Simulation summary

Calculations on AlAgCaLi (space group F$\bar{4}$3m, #216) with GGA-PBEsol yield a DOS within ~0.2 eV of E$_F$ of 0.565 states/eV per atom, a Fermi-surface average of v$_F$ of 4.613 10⁵ m/s, a G$_{Hill}$ of 13.70 GPa, a polycrystalline Young's modulus (Hill) of 37.49 GPa, an elastic stiffness coefficient c$_{11}$ of 59.99 GPa and an elastic stiffness coefficient c$_{12}$ of 41.06 GPa. Calculations on AlGa2N2As (space group I-4m2) with GGA-PBE yield a ρ$_{calc}$ of 5.112 g/cm^3, an average nearest-neighbor distance ⟨d$_{NN}$⟩ of 2.062 angstrom, a cell length a of 3.491 angstrom, a unit-cell edge length c of 14.36 angstrom and an avg. NN distance at the Al site (4 neighbors) of 1.963 angstrom. With GGA-PBEsol, we obtain for CaSn3O4 (space group Cm) (at 2 GPa) an average electron effective mass of 0.39 m_e. Calculations on a sheet of SrSiCS with HSE yield a calculated band-gap energy of 0.00 eV. Calculations on CdSr$_2$GeO$_5$ (space group Pmm2, #25) (using the Ba$_2$CdGeO$_5$ cell parameters) with GGA-PBE yield a DOS within ~0.2 eV of E$_F$ of 0.144 states/eV per atom. With HSE, we obtain for NbCl5 (space group I4/m) a calculated min. direct gap of 2.781 eV. In the lab, NbCl5 (C2/m) shows a band gap of 2.7 eV. With HSE06@PBE, we obtain for Sn$_3$ZrC$_4$ (space group P$\bar{4}$3m, #215) (+1% strain applied along the [001] axis) a calculated band-gap energy of 2.67 eV. Calculations on L12 Pt$_3$Ag (space group Pm$\bar{3}$m, #221) (uniaxial [001] strain of -4.5%, laterally clamped) with r²SCAN yield an average nearest-neighbor distance ⟨d$_{NN}$⟩ of 2.746 angstrom, a shortest center-to-vertex distance in the Ag coordination polyhedron of 2.746 angstrom and a longest Ag–X distance (X = first-shell neighbor) of 2.809 angstrom. With LAK, we obtain for AlFe$_3$H (space group Pm$\bar{3}$m, #221) a net magnetic moment μ of 1.57 μ_B/atom. Calculations on ReMoS$_4$ (space group C2/m, #12) (-2% strain applied along the [001] axis) with PBE+D3(BJ) yield a DOS within ~0.4 eV of E$_F$ of 0.418 states/eV per atom, a strain energy per atom of 3.651 meV atom⁻¹ and a uniaxial tensile stress (negative in compression) of -3.305 GPa. Calculations on GaAlNBi (space group Pmm2, #25) with rSCAN yield an enthalpy of formation of -0.13 eV per atom. With GGA-PBEsol, we obtain for Ga$_6$Co$_6$Mg (space group P6/mmm, #191) a net magnetic moment μ of 0.24 μ_B/atom. With LDA, we obtain for ordered Sr$_{0.5}$Ca$_{0.5}$HfO$_3$ (space group Imm2, #44) an enthalpy of formation of -3.80 eV per atom. Calculations on MnCoBaF$_7$ (space group C2, #5) with PBE+U yield a maximum site-projected spin moment of 3.840 μB. With GGA-PBE, we obtain for Al$_7$P$_4$As$_3$ (space group Cm, #8) a hole effective mass m$_h$* harmonically averaged over directions of 0.313 m_e. Calculations on VN (space group P6$_3$mc, #186) with SCAN yield an average volume per atom of 10.5 A^3/atom. When VN (Fm-3m) is measured, the volume is 8.77 Å³/atom (diffraction). With rev-vdW-DF2, we obtain for MoCrSnSe$_6$ (space group P3m1, #156) a DOS within ~0.2 eV of E$_F$ of 0.431 states/eV per atom, a DOS spin polarization near E$_F$ of 44.96 % and a maximum site-projected spin moment of 2.592 μB. With PBE+D3(BJ), we obtain for ordered In$_{0.5}$Ga$_{0.5}$S (space group P$\bar{6}$m2, #187) an average volume per atom of 23.7 A^3/atom. With PET-MAD-S 1.6+D3(BJ) (machine-learned potential), we obtain for ordered GaTe$_{0.25}$Se$_{0.5}$S$_{0.25}$ (space group P3m1, #156) (biaxial ε$_∥$ = -1.5%, (0001) plane) an average volume per atom of 24.4 A^3/atom. Calculations on Ga$_2$NAs (space group Cm, #8) (biaxial ε$_∥$ = +0.5%, (001) plane) with r²SCAN yield a DOS within ~0.4 eV of E$_F$ of 0.053 states/eV per atom, a strain energy per atom of 0.449 meV atom⁻¹ and a direction-averaged in-plane stress σ$_{ip}$ (positive for tension) of 0.942 GPa. Calculations on ordered Sc$_{0.5}$Ga$_{0.5}$N (space group R3m, #160) (using the ScInN$_2$ cell parameters) with GGA-PBE (remark: without LO-TO splitting) yield a top zone-centre optical mode of 521 1/cm. With GFN1-xTB (tight binding), we obtain for ordered In$_{0.75}$Ga$_{0.25}$N (space group Pm, #6) an energy difference ΔE with respect to the Cm arrangement having 42% dissimilar-atom pairs of -4.079 meV atom⁻¹. With GGA-PBE, we obtain for Pd3FeSn2 (space group Pnma) an average volume per atom of 17.1 A^3/atom. With GGA-PBEsol, we obtain for SrCaTi2O6 (space group I-42m) a calculated band-gap energy of 2.20 eV.